* Ba2BiS6Ta [C2/m, monoclinic]: r2SCAN+rVV10 (remark: has imaginary modes; without LO-TO splitting) highest optical phonon frequency at Γ 415 cm⁻¹
* O6Pt2Sn [C2/m, monoclinic]: r2SCAN+rVV10 (remark: without LO-TO splitting) highest optical phonon frequency at Γ 606 cm⁻¹
* LiGaCl4 [P21/c]: r²SCAN (remark: without LO-TO splitting) highest optical phonon frequency at Γ 410 cm⁻¹
* B4Ga3LaO12 [R32, rhombohedral]: r²SCAN (remark: without LO-TO splitting) highest optical phonon frequency at Γ 1345 cm⁻¹
* ordered Rb0.25Na0.75Li3SiO4 [I4/m, tetragonal]: r²SCAN (remark: without LO-TO splitting) highest optical phonon frequency at Γ 960 cm⁻¹
* GeMnNi2O6 [R3, rhombohedral]: r2SCAN+U (remark: without LO-TO splitting) highest optical phonon frequency at Γ 718 cm⁻¹
* BaCo2O5Y [P1, triclinic]: r2SCAN+U (remark: without LO-TO splitting) highest optical phonon frequency at Γ 692 cm⁻¹
* Rb2WBr6 [C2/m]: r2SCAN+U+rVV10 (remark: without LO-TO splitting) highest optical phonon frequency at Γ 216 cm⁻¹
* FLi: r²SCAN (remark: without LO-TO splitting) highest optical phonon frequency at Γ 319 cm⁻¹; vs measured: highest zone-centre phonon 305.2 cm⁻¹
* CuCoSnS4 [Imma]: r²SCAN (remark: without LO-TO splitting) highest optical phonon frequency at Γ 401 cm⁻¹
* Ag2ReCl6 [R-3]: r2SCAN+rVV10 (remark: without LO-TO splitting) highest optical phonon frequency at Γ 350 cm⁻¹
* YFe6Ga6 [Immm]: r²SCAN (remark: without LO-TO splitting) highest optical phonon frequency at Γ 295 cm⁻¹
* B6CdHfO18Sr6 [R-3, rhombohedral]: r²SCAN (remark: without LO-TO splitting) highest optical phonon frequency at Γ 1339 cm⁻¹
* 2H-CSi: r²SCAN (remark: without LO-TO splitting) highest optical phonon frequency at Γ 846 cm⁻¹; vs measured: CSi (3C (zinc blende), F-43m): highest zone-centre phonon 797.5 cm⁻¹ (292 K, FTIR reflectance)
* Cl3KTc [C2/c, monoclinic]: r2SCAN+rVV10 (remark: without LO-TO splitting) highest optical phonon frequency at Γ 401 cm⁻¹
* ZnF2 [Pbcn]: r²SCAN (remark: without LO-TO splitting) highest optical phonon frequency at Γ 512 cm⁻¹; vs measured: ZnF2 (rutile, P42/mnm): highest zone-centre phonon 522 cm⁻¹ (single crystal, B2g mode)
* CaLaCrVO6 [Pc]: r2SCAN+U (remark: without LO-TO splitting) highest optical phonon frequency at Γ 758 cm⁻¹
* MnNOSi [Pca21, orthorhombic]: r2SCAN+U (remark: without LO-TO splitting) highest optical phonon frequency at Γ 974 cm⁻¹
* Ga2AlN3 [Imm2]: r²SCAN (remark: without LO-TO splitting) highest optical phonon frequency at Γ 714 cm⁻¹
* SrV2TeO8 [C2/m]: r²SCAN (remark: has imaginary modes; without LO-TO splitting) highest optical phonon frequency at Γ 966 cm⁻¹
* HKNO2P [R-3, rhombohedral]: r²SCAN (remark: without LO-TO splitting) highest optical phonon frequency at Γ 3298 cm⁻¹
* ε-Cu3Sn [Pmmn]: r²SCAN (remark: without LO-TO splitting) highest optical phonon frequency at Γ 219 cm⁻¹
* BaMn2NP [Cmcm, orthorhombic]: r²SCAN (remark: has imaginary modes; without LO-TO splitting) highest optical phonon frequency at Γ 472 cm⁻¹
* β-ZnP2 [P21/c]: r²SCAN (remark: without LO-TO splitting) highest optical phonon frequency at Γ 468 cm⁻¹